Calculated properties

Task: estimate the PBEsol result for Fe2 Mn1 Ni6 Pt3 (Pmm2).
Answer: lattice constant a 3.633 Å, lattice constant b 3.637 Å, lattice constant c 10.92 Å, density 12.70 g/cm³ and mean distance to the nearest neighbour 2.554 Å

Q: What does LDA give for L12 Pt3Zn?
A: The volume is 14.3 Å³ per atom.
Measurements on it find a volume of 14.75 Å³/atom (diffraction).

Q: What does LDA give for Ge2 K2 Se5 (C2/c)?
A: The mean distance from the Ge site to its 5 nearest neighbours is 2.590 Å.

Task: estimate the MACE-MPA-0 (machine-learned potential) result for HfTiSi2 (P21/m) (+2% biaxial strain in the (100) plane).
Answer: volume 16.5 Å³ per atom

Q: What does PBEsol give for enargite-type Cu3PS4?
A: The formation energy is -0.33 eV per atom.

Q: What does r2SCAN give for Al2 Ga1 In5 Te8 (C2)?
A: The lattice constant a is 12.09 Å, the lattice constant b is 7.033 Å, the lattice constant c is 12.12 Å, the density is 5.538 g/cm³, the mean distance to the nearest neighbour is 2.773 Å and the β of the conventional cell is 90.02 °.

Task: estimate the HSE03 result for a two-dimensional structure of In1 Te1 (under an in-plane biaxial strain of +2%).
Answer: electron affinity 4.20 eV

Q: What does r2SCAN+rVV10 give for half-Heusler YNiBi ((001)-plane biaxial strain: +3%)?
A: The volume is 23.1 Å³ per atom.

Q: What does MACE-MPA-0 (machine-learned potential) give for Cd3 Mg1 O6 Zn2 (P31m) (uniaxially strained by +1% along [11-20], zero transverse strain)?
A: The energy relative to the unstrained cell is 0.621 meV/atom and the uniaxial stress, positive in tension is 1.352 GPa.

Q: What does rev-vdW-DF2 give for Hf1 Se4 Sn1 (P-3m1)?
A: The shear modulus (Hill average) is 20.16 GPa, the Young's modulus (Hill average) is 50.34 GPa, the elastic constant C11 is 109.8 GPa, the elastic constant C12 is 25.72 GPa and the elastic constant C13 is 11.68 GPa.

Q: What does GFN1-xTB (tight binding) give for C6 Pb1 Si5 (P3m1) ((10-10)-plane biaxial strain: +0.8%)?
A: The calculated smallest direct gap is 2.388 eV.

Q: What does PET-MAD-S 1.6 (machine-learned potential) give for Al2 Ga2 N3 Sb1 (Pm) ((001)-plane biaxial strain: -0.75%)?
A: The volume is 14.5 Å³ per atom.

Task: estimate the PBE result for a two-dimensional structure of Cl1 O1 Ti1 (under an in-plane biaxial strain of +1.2%).
Answer: density of states within about 0.2 eV of the Fermi level 0.517 states/eV per atom

Task: estimate the revTPSS result for Ir3Pt (Imm2) (remark: doubtful: it includes the strain energy of another functional's geometry).
Answer: formation energy 0.16 eV per atom

Task: estimate the MACE-MPA-0 (machine-learned potential) result for HfZrNb2O8 (P2).
Answer: lowest optical phonon at the zone centre (negative if imaginary) 70.92 cm⁻¹

Q: What does r2SCAN give for Pb2 S1 Se1 (C2/m) ((001)-plane biaxial strain: +1%)?
A: The longest distance from S to its first shell of neighbours is 3.030 Å and the strain normal to the (001) plane is -0.730 %.

Q: What does GFN1-xTB (tight binding) give for BC8 Sn?
A: The volume is 30.0 Å³ per atom.
Experiment gives Sn (I41/amd) a volume of 27.05 Å³/atom (diffraction).

Q: What does PBEsol give for NbWV2O8 (Imm2)?
A: The formation energy is -2.42 eV per atom.

Q: What does MACE-MPA-0 (machine-learned potential) give for Al1 Ga2 In1 O6 (P-3m1)?
A: The bulk modulus is 175 GPa.

Q: What does GFN1-xTB (tight binding) give for TiSSe (P-6m2) (on the lattice of MoSSe) (remark: doubtful: it relaxed to a cell whose proportions differ from the given one's by over 8%)?
A: The density of states within about 0.2 eV of the Fermi level is 0.402 states/eV per atom.

Q: What does PBE give for Hf1 O8 Si3 (C2/m)?
A: The lowest optical phonon at the zone centre (negative if imaginary) is 51.12 cm⁻¹, the mean electronic relative permittivity is 3.971 and the long-wavelength refractive index (mean over directions) is 1.993.

Q: What does r2SCAN+rVV10 give for Ni2Cu2CdGe (P-6m2)?
A: The density of states within about 0.2 eV of the Fermi level is 0.495 states/eV per atom.

Task: estimate the PBEsol result for Ag1 La1 O6 Ti2 (P4/mmm) ((001)-plane biaxial strain: +3.6%).
Answer: volume 12.1 Å³ per atom

Task: estimate the PBEsol result for Ca1 Hf1 Ir1 O6 Sr1 (I-4).
Answer: lattice constant a 5.563 Å, lattice constant c 8.042 Å, density 7.932 g/cm³ and mean distance to the nearest neighbour 2.101 Å

Q: What does PBE+D3 give for Br6 Cs1 K1 Pb2 (P4/mmm)?
A: The electron effective mass is 0.19 electron masses.

Task: estimate the revTPSS result for Hf1 O4 Ti1 (Pmc2_1) (remark: doubtful: it includes the strain energy of another functional's geometry).
Answer: formation energy -3.10 eV per atom
Experimentally, Hf1 O4 Ti1 (orthorhombic alpha-PbO2 type, disordered, Pbcn) has a formation enthalpy of -2034 kJ/mol (powder, 298 K, oxide-melt solution calorimetry with tabulated oxide enthalpies).

Q: What does PBE give for Co2 Hf1 Si2 (I4/mmm)?
A: The resistivity times mean free path, ρλ (along c) is 8.325 10⁻¹⁶ Ω m².

Q: What does LDA give for NiIn4 (I4/mmm)?
A: The density of states within about 0.2 eV of the Fermi level is 0.471 states/eV per atom.

Q: What does PBE give for C1 Ge1 Si2 (R3m)?
A: The density of states within about 0.2 eV of the Fermi level is 0.207 states/eV per atom.

Task: estimate the PBEsol result for Ga1 N5 Sb4 (R3m).
Answer: volume 18.2 Å³ per atom

Task: estimate the WC result for SiO2 (P6222).
Answer: calculated band gap 5.59 eV
As measured, SiO2 (amorphous, fused silica) has a band gap of 9.0 eV (298 K).

Task: estimate the LDA (VWN) result for MnFe2Ni (Pmmm) (remark: doubtful).
Answer: magnetic moment 0.54 μB per atom